At the PET-OMAD-S (machine-learned potential) level, Ti2CS in P63/mmc shows a formation energy per atom of -1.40 eV/atom.
According to PET-MAD-S 1.6+D3(BJ) (machine-learned potential), wurtzite aluminum arsenide in P6₃mc has a single-crystal elastic constant C44 of 31.72 GPa, a Poisson's ratio (Hill) of 0.264, a HV (empirical estimate) of 6.027 GPa, a longitudinal wave velocity of the polycrystalline aggregate of 5.772 km/s, a polycrystalline transverse sound velocity of 3.266 km/s and a Debye temperature derived from elastic moduli of 382.4 K. When AlAs (F-43m) is measured, the longitudinal speed of sound is 5.7 km/s (approximate, derived from GaAs/AlAs superlattice line frequencies with elastic model, along growth axis, Raman folded acoustic phonons). When AlAs (sphalerite, F-43m) is measured, the microindentation hardness is 500 kgf/mm² (50 g load) and the Debye temperature is 417 K. When AlAs (zincblende, F-43m) is measured, the Poisson's ratio is 0.26.
According to PET-OMAD-S (machine-learned potential), half-Heusler PtScSb has a longitudinal wave velocity of the polycrystalline aggregate of 4.353 km/s, a polycrystalline transverse sound velocity of 2.359 km/s and a Debye temperature derived from elastic moduli of 284.3 K.
According to HSE06@PBE, ZnCl₂ (zinc chloride) in Pnnm has a theoretical energy gap of 4.70 eV.
At the DFT-r2SCAN level, ordered GeSe₀.₈Te₀.₂ in C2/m (remark: doubtful) shows a longest Ge bond length in the first coordination shell of 2.997 Å.
At the rVV10 level, MgGeO₂ in P4/nmm shows a mh* (harmonic average over directions) of 1.156 m₀.
At the DFT-PBE level, willemite-II Si3N4 in I-43d (+0.5% biaxial strain in the (111) plane) shows an a-axis length of 6.505 Å, a density of 3.385 g/cm³, an average nearest-neighbour interatomic distance of 1.759 Å, a minimum first-shell coordination distance d_min of N of 1.758 Å, a longest N bond length in the first coordination shell of 1.763 Å and a relative change in the (111) interplanar spacing of -0.208 %. In the lab, unstrained Si3N4 (amorphous) shows a density of 3.1 g/cm³ (298 K).
According to PBE+D3(BJ), SbSBr in Pnma (+2% biaxial strain in the (010) plane) has a longest Sb bond length in the first coordination shell of 2.940 Å and a relative change in the (010) interplanar spacing of -0.735 %.
At the DFT-r2SCAN level, Li2Zr2MnF14 in C2/m shows a theoretical E_CBM − E_VBM over the mesh k-points only (may exceed the true Eg, taken as 0 if below 0.1 eV) of 0.00 eV.
At the DFT-PBE level, ordered Sn₀.₇₅Si₀.₂₅O₂ in Immm shows a formation energy per atom of -1.72 eV/atom.
At the RPBE level, a two-dimensional structure of Bi₃Tl₂Pt₄Cl₃ shows a theoretical energy gap of 1.41 eV.
At the DFT-PBEsol level, Ba2ZrTiS6 in P-3m1 (-2.4% biaxial strain in the (11-20) plane) shows a strain energy of 8.637 meV per atom and an avg. in-plane stress (+ = tension) of -2.382 GPa.
At the DFT (LDA) level, fluorite calcium fluoride shows a formation energy per atom of -4.22 eV/atom. In experiments on CaF2 (Fm-3m), the formation enthalpy is -1228 kJ/mol (298 K).
At the DFT-PBEsol level, TiSnTe in P3m1 shows a formation energy per atom of -0.34 eV/atom.
According to DFT-PBEsol, MgRuO3 in R-3 (remark: doubtful: the average over energy may be far from the value at the Fermi level itself, and can even change the other way) has a DOS near EF (about ±0.2 eV) of 0.722 states/eV per atom.
According to GFN1-xTB (tight binding), TiSi₅C₆ in R3 has a mh* (harmonic average over directions) of 3.497 m₀.
According to DFT-r2SCAN, InCo₆TlO₈ in I4/m has a net spin moment of 0.00 Bohr magnetons per atom.
At the DFT-PBEsol level, TiZrHfGeO₈ in I4̄ (under uniaxial strain of -0.75% in the [001] direction) shows a theoretical energy gap of 3.17 eV.
According to MACE-MPA-0 (machine-learned potential), KLaHf2Se6 in P4/mmm has a volume per atom of 28.0 Å3/atom.
According to PET-OMat-S (machine-learned potential), rock-salt LaP in Fm-3m has a volume per atom of 27.7 Å3/atom. When it is measured, the volume is 27.34 Å³/atom (diffraction).
According to MACE-MPA-0 (machine-learned potential), CdMnBa₂O₄ in P4/mmm (under biaxial strain of +1.2% in the (001) plane) has a strain energy of 1.813 meV per atom and an avg. in-plane stress (+ = tension) of 1.248 GPa.
According to DFT-r2SCAN, Nb₂Ta₂TiN₅ in I4/mmm has a volume per atom of 10.5 Å3/atom.
According to DFT-PBEsol, MnRbSb in P4/nmm (under biaxial strain of +1.5% in the (001) plane) (remark: doubtful) has a mh* (harmonic average over directions) of 0.818 m₀.
According to DFT-PBE, Sn₂Au₃Ni₃ in Pm has a DOS near EF (about ±0.2 eV) of 0.485 states/eV per atom.
At the SevenNet-l3i5 (machine-learned potential) level, Al₂Ga₄P₃As₃ in P3m1 shows a formation energy per atom of -0.43 eV/atom.
According to SevenNet-0 (machine-learned potential), alpha-cristobalite SiO2 in P41212 (-1.5% uniaxial strain along [001], other dimensions held) (remark: without LO-TO splitting) has a highest Γ-point phonon frequency of 1161 cm⁻¹. As measured, unstrained SiO2 (P41212) has a highest zone-centre phonon of 1196 cm⁻¹ (powder, infrared spectroscopy).
According to DFT-PBE, HfCu₄S₄ in I4̄2m has a volume per atom of 18.7 Å3/atom.
At the DFT-PBEsol level, Ga2InPAs2 in I-4m2 shows a theoretical min. direct gap of 0.357 eV.
According to LAK, a sheet of Bi2Te3 has a theoretical energy gap of 1.24 eV.
According to DFT-PBEsol, NbSiC₂ in Ima2 (remark: doubtful: it includes the strain energy of another functional's geometry) has an energy difference ΔE with respect to the R3m ordered configuration of 50.44 meV per atom.
At the DFT-PBE level, Ni₂Co₄Mo₆B in Fd3̄m shows a largest atomic spin magnetic moment of 0.000 Bohr magnetons.
At the DFT-PBEsol level, In6Se7 in P21/m (+1.6% biaxial strain in the (001) plane) shows a strain energy of 2.863 meV per atom and an avg. in-plane stress (+ = tension) of 1.122 GPa.